Computed values

| Crystal | Symmetry | Case | measured | Theory | Remark | Result |
|---|---|---|---|---|---|---|
| Nb2V3W3 | Cmmm | - | - | HISS | - | average volume per atom 15.3 A^3/atom |
| rhombohedral CdSe (cadmium selenide) | R3m | neutral vacancy on the Se sublattice (VSe) (site 3 of 3), 42-atom cell, Cd-rich | - | r2SCAN | - | E_f 1.73 eV |
| rhombohedral Fe2 Ru2 V3 | R3̄m | (0001)-oriented surface, 11.8 Å film | - | r2SCAN | doubtful | calculated band gap E_g 0.00 eV |
| monoclinic Cu2 In4 Sr3 | C2/m | (110)-oriented surface, 17.2 Å film | - | HSE06 | doubtful: the cells may differ in a second way, such as a distortion that only some of them made, so their differences needn't come from the stated change | WF 3.18 eV |
| monoclinic As1 Ga1 Na1 | C2/m | neutral vacancy on the Ga sublattice (VGa), 36-atom cell | - | HSE06 | doubtful: the moment doesn't fit the electron count, so bands are partly filled on this k-mesh | calculated width of the largest electronic gap close to E_F 0.573 eV; calculated E_LUMO − E_HOMO 0.000 eV; total spin magnetic moment of the cell 0.750 μB; maximum atom-resolved spin moment 0.111 μB |
| α-copper gallium oxide | - | Nb on the Ga site (NbGa), 25% Nb | undoped CuGaO2 (R-3m): band gap = 2.55 eV (powder, optical absorption) | HISS | doubtful: the cells may differ in a second way, such as a distortion that only some of them made, so their differences needn't come from the stated change | calculated width of the largest electronic gap close to E_F 1.344 eV; calculated E_LUMO − E_HOMO 1.192 eV |
| Hf8C4N3 | C2/m | neutral O interstitial, 30-atom cell, from the pure elements | - | MACE-MPA-0 (machine-learned potential) | - | E_f -5.24 eV |
| hexagonal As2 Cu1 Zr6 | P6̄2m | - | - | r2SCAN+SOC | doubtful: it includes the strain energy of another functional's geometry | E_form -0.75 eV per atom |
| trigonal Cu2 La1 Ni2 Sc1 | P3̄m1 | - | - | PET-OMat-S (machine-learned potential) | - | G_VRH 18.54 GPa; Young's modulus (Voigt–Reuss–Hill average) 51.84 GPa; Γ-point frequency of the computational cell's topmost phonon branch 221.6 cm⁻¹; mixing enthalpy with respect to P6/mmm LaScCu₄ and P6/mmm LaScNi₄ -9.123 meV per atom; Poisson's ratio (Hill) 0.398; polycrystalline longitudinal sound velocity 4.023 km s⁻¹ |
| tetragonal Br4 Cl2 Rb2 Tc1 | I4/mmm | (101)-oriented surface, 11.7 Å film | - | LDA | - | WF 5.08 eV |
| rhombohedral F6 K1 U1 | R3̄ | - | - | PBEsol | - | maximum atom-resolved spin moment 0.839 μB |
| tetragonal ordered Ga₀.₆Al₀.₄As | I4̄m2 | - | - | PBEsol | - | E_form -0.36 eV per atom |
| hexagonal Fe₃Si (triiron silicide) | P6₃/mmc | (0001)-oriented surface, 8.1 Å film | - | HSE06 | - | electronic DOS in a window of about ±0.2 eV centered on the Fermi energy 0.353 states/eV per atom; spin polarisation in the vicinity of the Fermi level -44.93 %; maximum atom-resolved spin moment 2.981 μB |
| monoclinic N6 Ti1 V1 W4 | Pm | neutral C interstitial defect (Cᵢ), 24-atom cell | - | PBEsol | - | electronic DOS in a window of about ±0.4 eV centered on the Fermi energy 0.378 states/eV per atom |
| hexagonal Ga1 Mg1 Sc1 | P6̄2m | (101̄0)-oriented surface, 6.0 Å film | - | MACE-MPA-0 (machine-learned potential) | - | E_surf 1.26 J/m² |
| gamma-trititanium pentoxide | C2/c | Rh on the Ti site (RhTi) (site 1 of 2), 1 in 12 | - | PET-MAD-S 1.6 (machine-learned potential) | - | substitution energy 5.42 eV |
| cubic Fe5 Ge3 | Im3̄m | - | Fe5 Ge3 (B8_2, P63/mmc): ordered moment = 2.4 μB (for Fe, 0 K, 2c site) | HSE06 | - | electronic DOS in a window of about ±0.4 eV centered on the Fermi energy 0.477 states/eV per atom; spin polarisation in the vicinity of the Fermi level -56.34 %; maximum atom-resolved spin moment 3.041 μB |
| orthorhombic ordered Nb₂MoSi₁.₅Ge₀.₅ | Amm2 | - | - | PBEsol | - | E_form -0.55 eV per atom |
| tetragonal As1 Cu3 Te4 | I4̄2m | neutral C interstitial defect (Cᵢ), 32-atom cell | - | PBEsol | - | electronic DOS in a window of about ±0.4 eV centered on the Fermi energy 0.424 states/eV per atom |
| trigonal AgAlS₂ (silver aluminum sulfide) | P3m1 | Na on the Ag site (NaAg), 11.1% Na | undoped AgAlS2 (I-42d): band gap = 3.13 eV (single crystal, room-temperature gap) | mBJ | - | calculated width of the largest electronic gap close to E_F 2.951 eV; calculated E_LUMO − E_HOMO 2.951 eV |
| cubic MnN (manganese mononitride) | Fm3̄m | Cl on the N site (ClN), 1 in 16 | - | r2SCAN | not the ground state | electronic DOS in a window of about ±0.4 eV centered on the Fermi energy 0.477 states/eV per atom; spin polarisation in the vicinity of the Fermi level 18.00 %; total spin magnetic moment of the cell 54.49 μB; maximum atom-resolved spin moment 3.448 μB |
| monoclinic Mo1 Nb1 S3 Se1 | Cm | Bi on the Se site (BiSe) (next to 3 Mo), 1 in 6 | - | HSE06+D3(BJ) | doubtful: the cell isn't fully relaxed | substitution energy 1.84 eV |
| monoclinic Al1 As1 Se3 | C2/m | neutral vacancy on the Se sublattice (VSe) (next to 2 As), 30-atom cell | - | rVV10 | doubtful: the cell, or its vacuum, may be too small for this result | calculated E_LUMO − E_HOMO 0.047 eV |
| rhombohedral Ca2 Ga2 Mg2 Sr1 | R3̄m | - | - | PBEsol | - | bulk modulus B 31 GPa |
| BaPdP | P-6m2 | (11-20) surface, 10.4 Å film | - | optB88-vdW | - | WF 3.20 eV |
| monoclinic Ba₂In₂O₅ (barium indate) | C2/c | - | Ba2In2O5 (Ima2): optical gap = 2.94 eV (at an unstated temperature, by diffuse reflectance spectroscopy, on a polycrystal) | DD-RSH-CAM | - | calculated width of the largest electronic gap close to E_F 3.060 eV; calculated E_LUMO − E_HOMO 3.060 eV |
| marcasite-type ruthenium dinitride | - | - | - | PBEsol+DMFT | - | long-time d-shell moment in the paramagnet (maximum over sites) 0.134 μB; largest unscreened (instantaneous) d-shell local moment 1.467 μB; quasiparticle mass renormalization 1.185 |
| hexagonal Ba1 Ir1 | P6₃/mmc | (112̄0)-oriented surface, 5.3 Å film | - | HSE06 | doubtful: it includes the strain energy of another functional's geometry | E_surf 0.49 J/m² |
| orthorhombic Co1 Fe1 | Cmme | (010)-oriented surface, 5.9 Å film | - | LDA | - | total magnetic moment per atom 2.17 μ_B/atom |
| YScPt2 | Fm-3m | - | - | PBEsol | - | elastic stiffness coefficient c44 20.92 GPa; Poisson's ratio (Hill) 0.410; polycrystalline longitudinal sound velocity 3.836 km s⁻¹; aggregate shear-wave velocity V_S 1.500 km s⁻¹; Debye temperature from elastic constants 189.8 K |
| SrCa2Zn2Ga7 | R-3m | - | - | PBEsol | - | electronic DOS in a window of about ±0.4 eV centered on the Fermi energy 0.344 states/eV per atom; G_VRH 33.64 GPa; Young's modulus (Voigt–Reuss–Hill average) 84.47 GPa; elastic stiffness coefficient c11 97.81 GPa; elastic stiffness coefficient c12 30.44 GPa; elastic stiffness coefficient c13 40.00 GPa |
| tetragonal Hf1 Pt3 Si4 Y2 | P4̄m2 | - | - | HISS | - | electronic DOS in a window of about ±0.4 eV centered on the Fermi energy 0.234 states/eV per atom |